Compound; Space group; Method; Volume per atom [Å³/atom]; experimental value
half-Heusler LuPtSb; F-43m, No. 216; DFT-r2SCAN; 22.8; -
β-cesium chloride; -; optB86b-vdW; 41.3; volume = 43.24 Å³/atom (diffraction)
LiMgPdSn-type TiFeCoSb; -; DFT-r2SCAN; 13.8; -
silicon diphosphide (SiP2); R3, No. 146; r2SCAN+rVV10; 15.8; SiP2 (Pa-3): volume = 15.36 Å³/atom (diffraction)
Ta2W8Al5; Cmmm, No. 65; DFT-PBE; 15.7; -
cesium chlorochromate (CsCrO3Cl); R3m, No. 160; DFT-PBE; 31.1; -
tellurium dioxide (TeO2); P42/ncm, No. 138; r2SCAN+rVV10; 17.1; TeO2 (P41212): volume = 14.66 Å³/atom (diffraction)
LaNi2Zn3; P6/mmm; DFT-PBE; 16.6; -
NaCdMoF6; P-31c, No. 163; r2SCAN+U; 14.3; -
NiIrO3; P-1, No. 2; DFT-r2SCAN; 10.3; -
NaAg3I4; P-43m, No. 215; r2SCAN+rVV10; 36.5; -
Cs4Hg2Pb9; I4mm; DFT-r2SCAN; 44.1; -